Computed values

According to PBE, half-Heusler TiCoSb (+2.4% biaxial (111) strain at constant perpendicular cell length) (remark: without LO-TO splitting) has a highest optical phonon frequency at Γ of 234 1/cm. In experiments on unstrained TiCoSb (half-Heusler, F-43m), the highest zone-centre phonon is 264 cm⁻¹ (300 K, Raman spectroscopy).

At the PBE+U level, Li₄FeAl₃O₈ (R-3m, rhombohedral) shows a lattice parameter along the a axis of 5.736 Å and a lattice parameter c of 14.41 Å.

According to PBEsol0, LiNa2CuSe2 (P-6m2) (+0.5% biaxial strain in the (0001) plane) has a calculated lowest direct band-gap energy E_dir of 2.150 eV.

According to MACE-MPA-0 (machine-learned potential), ordered Ta₀.₅Nb₀.₅N (P-6m2, hexagonal) (uniaxially strained by +3.6% along [1-100]) has a volume of 11.1 Å³ per atom.